{"formula": "Zr₂CN", "sg": "#166", "xc": "PW91", "density of states within about 0.2 eV of the Fermi level [states/eV per atom]": 0.251, "mean Fermi velocity [10⁵ m/s]": 8.169}
{"formula": "rock-salt HfN", "sg": "Fm-3m", "xc": "revPBE", "density of states within about 0.4 eV of the Fermi level [states/eV per atom]": 0.287}
{"formula": "InScPBr", "sg": "#99", "xc": "rev-vdW-DF2", "lattice constant a [Å]": 3.629, "lattice constant c [Å]": 8.417, "density [g/cm³]": 4.055, "mean distance to the nearest neighbour [Å]": 2.801}
{"formula": "Gd₄CoGa₁₂", "sg": "#229", "xc": "PBE+U", "largest spin moment on one atom [μB]": 6.930}
{"formula": "ScAgCl₄", "sg": "#10", "xc": "PBE+D3(BJ)", "remark": "doubtful", "mean electron mass [m_e]": 1.85}
{"formula": "TlInPAs", "sg": "#25", "xc": "GGA-PBE", "bulk modulus [GPa]": 47}
{"formula": "Hf₂Ni₂GeSi₃", "sg": "#6", "xc": "RPBE", "density of states within about 0.2 eV of the Fermi level [states/eV per atom]": 0.504}
{"formula": "ordered HgS₀.₈Te₀.₂", "sg": "#119", "xc": "Stillinger-Weber (force field)", "volume [Å³/atom]": 26.6}
{"formula": "NiIBr", "case": "isolated sheet, +2% biaxial strain in its plane", "xc": "r²SCAN", "remark": "doubtful", "electron affinity [eV]": 4.38}
{"formula": "hexagonal iron telluride", "sg": "#194", "xc": "PBE+rVV10L", "net moment [μB/atom]": 0.75}
{"formula": "Ga7CCl12", "sg": "R-3", "case": "at 2 GPa", "xc": "GGA-PBE", "lattice constant a [Å]": 12.74, "lattice constant c [Å]": 8.934, "density [g/cm³]": 3.669, "mean distance to the nearest neighbour [Å]": 2.394, "shortest distance from C to its first shell of neighbours [Å]": 2.302, "longest distance from C to its first shell of neighbours [Å]": 2.302}
{"formula": "ordered Mg₀.₅Zn₀.₅O", "sg": "#156", "case": "-2.25% biaxial strain in the (0001) plane", "xc": "PBEsol+D3(BJ)", "calculated smallest direct gap [eV]": 1.845, "experiment": "Mg0.5Zn0.5O (alloy, P63mc): band gap 4.5 eV (film)"}